| crystal | symmetry | method | V/N [Å3/atom] | experiment |
|---|---|---|---|---|
| Cu3VSe4 | P-43m | r2SCAN+rVV10 | 21 | - |
| ordered Cd0.5Zn0.5S | P-4m2, no. 115 | HSE06 | 23 | - |
| Mn4Ni8Ga3Ge | R-3m, no. 166 | r2SCAN | 12 | - |
| magnesium thioaluminate | Pnma, no. 62 | r2SCAN+rVV10 | 19 | volume 19.10 Å³/atom (diffraction) |
| orthorhombic copper cadmium germanium sulfide | - | HSE06+D3 | 19 | volume 19.85 Å³/atom (diffraction) |
| Na3VSe4 | I-43m, no. 217 | r2SCAN | 25 | - |
| Sr3Au11 | Immm, no. 71 | r2SCAN+rVV10 | 22 | - |
| Ni7CrO16 | P-3m1 | r2SCAN+U+rVV10 | 10 | - |
| Y4Ga2O | I4/mmm, no. 139 | r2SCAN | 23 | - |
| Rh3BSb | P63/mmc | r2SCAN | 14 | - |
| Pd2Al | Pnma | r2SCAN | 14 | - |
| Ta2MoS6 | P63/m, no. 176 | r2SCAN+rVV10 | 19 | - |